{"formula": "CrOCl", "sg": "Pmmn", "xc": "optB88-vdW", "formation energy [eV per atom]": -1.83, "experiment": "formation enthalpy = -139 kcal/mol, or -2.01 eV/atom"}
{"formula": "RbCuZrSe3", "sg": "Cmcm", "xc": "B3LYP", "formation energy [eV per atom]": -1.32}
{"formula": "pyrophanite (MnTiO3)", "sg": "R-3", "xc": "HSEsol", "formation energy [eV per atom]": -2.83, "experiment": "formation enthalpy = -1359 kJ/mol (298 K, Kubaschewski's thermochemical tables)"}
{"formula": "K3Ta2AsS11", "sg": "Cc", "xc": "r2SCAN+D3", "formation energy [eV per atom]": -0.99}
{"formula": "Tl4PbTe3", "sg": "I4/mcm", "xc": "AM05", "formation energy [eV per atom]": -0.29}
{"formula": "covellite CuS", "xc": "B3LYP", "formation energy [eV per atom]": -0.28, "experiment": "formation enthalpy = -0.275 eV/atom (hexagonal)"}
{"formula": "Hg2SO4", "sg": "P2/c", "xc": "RPBE", "formation energy [eV per atom]": -0.78, "experiment": "formation enthalpy = -175 kcal/mol (calorimetry)"}
{"formula": "antifluorite Rb2S", "sg": "Fm-3m", "xc": "DFT (PBEsol)", "formation energy [eV per atom]": -1.03, "experiment": "formation enthalpy = -83.2 kcal/mol (298 K)"}
{"formula": "rock-salt NaF", "sg": "Fm-3m", "xc": "r2SCAN+D4", "formation energy [eV per atom]": -2.97, "experiment": "formation enthalpy = -571 kJ/mol (298 K)"}
{"formula": "C15 HfV2", "sg": "Fd-3m", "xc": "rVV10", "formation energy [eV per atom]": 0.04}
{"formula": "HgTe", "sg": "F-43m", "xc": "SCAN", "formation energy [eV per atom]": -0.16, "experiment": "formation enthalpy = -7.6 kcal/mol (298 K)"}
{"formula": "rhombohedral perovskite CsGeI3", "xc": "rVV10", "formation energy [eV per atom]": -0.87}
{"formula": "Bi4Si3O12", "sg": "I-43d", "xc": "DFT (PBEsol)", "formation energy [eV per atom]": -2.07}
{"formula": "portlandite Ca(OH)2", "xc": "rev-vdW-DF2", "formation energy [eV per atom]": -1.98, "experiment": "formation enthalpy = -986.09 kJ/mol, or -2.044 eV/atom (portlandite, 298 K)"}
{"formula": "pyrite-type NiS2", "sg": "Pa-3", "xc": "hybrid DFT (HSE06)", "formation energy [eV per atom]": -0.62, "experiment": "formation enthalpy = -133.89 kJ/mol, or -0.46255 eV/atom (298 K)"}
{"formula": "ZrW2O8", "sg": "P213", "xc": "vdW-DF3-opt2", "formation energy [eV per atom]": -2.60}